orthorhombic Al$_{3}$As$_{2}$P [No. 44] was studied in PBEsol, where its theoretical E$_{g}$ (direct) equals 1.465 eV. Within M11, tetragonal GeSi$_{2}$ [No. 119] (-1% biaxial strain parallel to (001)) is found to have a theoretical E$_{g}$ (direct) of 5.377 eV. Within CAM-B3LYP+SOC, orthorhombic Al$_{3}$GaSb$_{2}$Bi$_{2}$ [No. 42] (under uniaxial strain of -3% in the [010] direction) is found to have a theoretical E$_{g}$ (direct) of 2.408 eV, a strain energy E$_{s}$ of 7.901 meV per atom and an axial stress under uniaxial loading (tensile positive) of -2.810 GPa. Within HSE06, orthorhombic magnesium zinc oxide (MgZn$_{3}$O$_{4}$) [No. 65] (-3.6% [100] uniaxial strain, lateral dimensions fixed) is found to have a theoretical E$_{g}$ (direct) of 3.375 eV. Experimentally, Mg0.25Zn0.75O (alloy, wurtzite, P63mc) has a band gap of 3.8 eV (film, 300 K, optical absorption). Within rSCAN, trigonal SrGeV$_{2}$O$_{8}$ [No. 147] is found to have a theoretical E$_{g}$ (direct) of 3.677 eV. Within DD-r2SCANH, aluminum nitride (AlN) (under uniaxial strain of +1% in the [0001] direction) is found to have a theoretical E$_{g}$ (direct) of 6.542 eV. Experimentally, unstrained AlN (wurtzite, P63mc) has a band gap of 5.9 eV (300 K). tetragonal In$_{2}$AlAsSb$_{2}$ [No. 119] (+4.5% biaxial strain parallel to (001)) was studied in TPSSh (remark: doubtful: the gap is so narrow that the bands may be crossed or inverted), where its theoretical E$_{g}$ (direct) equals 0.079 eV. trigonal barium zirconium lead oxide (Ba$_{3}$Zr$_{2}$PbO$_{9}$) [No. 164] (-2.25% biaxial strain parallel to (0001)) was studied in B1WC, where its theoretical E$_{g}$ (direct) equals 4.853 eV.